SnGeBi$_{4}$Te$_{8}$, 2D slab, +1% uniaxial strain in its plane, at right angles to a shortest lattice vector; DFT (PBEsol); computed minimum direct energy gap: 0.449 eV
ZnMgO$_{2}$ (R$\bar{3}$m, #166), +2% biaxial strain in the (0001) plane; HSE06@PBE; computed minimum direct energy gap: 4.210 eV [observed: ZnMgO2 (alloy, P63mc): band gap = 4.5 eV (film)]